First-principles data

formula & space group & experiment & method & remark & formation enthalpy [eV atom⁻¹] \\
\hline
tetragonal TiTa2C3 & I4/mmm, tetragonal & - & PET-OMat-S (machine-learned potential) & - & -0.77 \\
scheelite-type calcium tungsten oxide & - & formation enthalpy -2.8 eV/atom (298 K) & SCAN & doubtful: it includes the strain energy of another functional's geometry & -2.88 \\
tetragonal Ti2VCN2 & I4mm, tetragonal & - & GGA-PBEsol & - & -1.37 \\
hexagonal NbTaRuC & P-6m2, hexagonal & - & PET-MAD-S 1.6 (machine-learned potential) & - & -0.48 \\
TiW2CN2 & P-6m2 & - & SevenNet-0 (machine-learned potential) & - & -0.54 \\
tetragonal NiCoSi2 & P4/mmm, tetragonal & - & PET-OMat-S (machine-learned potential) & - & -0.35 \\
rhombohedral germanium monotelluride & - & formation enthalpy -49.5 kJ/mol (powder, 298 K) & GGA-PBE & - & -0.10 \\
AgBiTe2 & R-3m & - & revTPSS & doubtful: it includes the strain energy of another functional's geometry & -0.13 \\
In2AlAsSb2 & I-4m2 & - & LDA & - & -0.16 \\
tetragonal RuCuTi2 & P4/mmm, tetragonal & - & r²SCAN & - & -0.44 \\
tetragonal WMoC & I-4m2, tetragonal & - & GGA-PBEsol & - & -0.10 \\
cubic CdCo2Ge & Fm-3m, cubic & - & r²SCAN & - & 0.28 \\
ScAuGe & P63mc & - & r²SCAN & - & -0.80 \\
rhombohedral HgCdS2 & R3m, rhombohedral & - & GGA-PBEsol & - & -0.40 \\
cubic Ti3NbN4 & Pm-3m, cubic & - & GGA-PBEsol & - & -1.73 \\
tetragonal YGaN2 & P-4m2, tetragonal & - & rSCAN & - & -0.96 \\
rhombohedral TiWC & R3m, rhombohedral & - & r²SCAN & - & -0.44 \\
tetragonal NbAlC & P4/nmm, tetragonal & - & r²SCAN+SOC & - & -0.31 \\
CsCl-type TiRu & - & formation enthalpy -154 kJ/mol (by calorimetry) & PBEsol+SOC & - & -0.76 \\
cubic AuSn2 & Fm-3m, cubic & AuSn2 (Pbca): formation enthalpy -10.14 kcal/mol (298.15 K) & MACE-MPA-0 (machine-learned potential) & - & -0.13 \\
tetragonal TiTaRu2 & P4/mmm, tetragonal & - & GGA-PBEsol & - & -0.53 \\
CsCl-type MgPd & - & - & r²SCAN & - & -0.72 \\
tetragonal Sb2GaP2As & I-4m2, tetragonal & - & PBE+D3(BJ) & - & 0.16 \\
Ta2WCN2 & P3m1 & - & GGA-PBE & - & -0.77 \\
rhombohedral HfTiSi & R3m, rhombohedral & - & GGA-PBEsol & - & -0.23 \\
rhombohedral InGaN2 & R3m, rhombohedral & - & LDA & - & -0.42 \\
trigonal HfWC2 & P-3m1, trigonal & - & LDA & doubtful: it includes the strain energy of another functional's geometry & -0.18 \\
ZrTaCN & P3m1 & - & WC & doubtful: it includes the strain energy of another functional's geometry & -1.31 \\
rhombohedral MoGeC2 & R3m, rhombohedral & - & r²SCAN+SOC & - & 0.54 \\
trigonal Hf2NbN3 & P-3m1, trigonal & - & GGA-PBEsol & - & -1.65 \\
cubic lanthanum(III) chloride & Fm-3m, cubic & LaCl3 (P63/m): formation enthalpy -1072.2 kJ/mol (298 K) & r²SCAN & - & -2.44 \\
trigonal AgCuSn2 & P-3m1, trigonal & - & GGA-PBE & - & 0.05 \\